Simulation summary

Crystal	Space group	Case	Theory	Result	experiment
indium(I) selenide	P3̄m1	-0.5% biaxial strain in the (11-20) plane	optB86b-vdW	mean atomic volume 27.5 Å3/atom	-
Rb₃Sc₃TeSe₅	Cm	-	DFT-PBEsol	mean atomic volume 27.6 Å3/atom	-
Li2CdSnS4	I-42m	+3% biaxial strain in the (001) plane	DFT-PBEsol	mean atomic volume 22.5 Å3/atom	unstrained Li2CdSnS4 (Pmn21): volume 22.48 Å³/atom (296 K, diffraction)
Ca₂Sn₃ intermetallic	Immm	-	MACE-MPA-0 (machine-learned potential)	E_f -0.52 eV per atom	-